Simulation summary

LDA gives ordered CdS$_{0.5}$Se$_{0.25}$Te$_{0.25}$ (I-4) a wavenumber of the lowest-lying optical phonon at the Brillouin zone centre (negative if imaginary) of 42.68 cm-1.
PBEsol gives Cu (-1% [110] uniaxial strain) a calculated bandgap of 0.00 eV. In the lab, unstrained Cu (Fm-3m) shows a band gap of 0 eV (a metal, no gap).
MACE-MPA-0 (machine-learned potential) predicts that LiCa$_{2}$Mg$_{3}$Au$_{6}$ (Cmmm) has a mean atomic volume of 20.0 Å³/atom.
LDA predicts that Co3In2Ge2 (Immm) (remark: doubtful: it includes the strain energy of another functional's geometry) has a formation enthalpy of -0.10 eV atom⁻¹.